Simulation summary

- NiTa2O6 (P42/mnm): EV93 maximum site-projected spin moment 1.606 Bohr magnetons [experiment: ordered moment = 1.93 μB (for Ni, at 2 K, by neutron diffraction, on a powder)]
- ordered Sn0.0625Ge0.875Si0.0625 (No. 160), neutral Ge vacancy defect (site 9 of 14), supercell of 48 atoms: revTPSS maximum site-projected spin moment 0.000 Bohr magnetons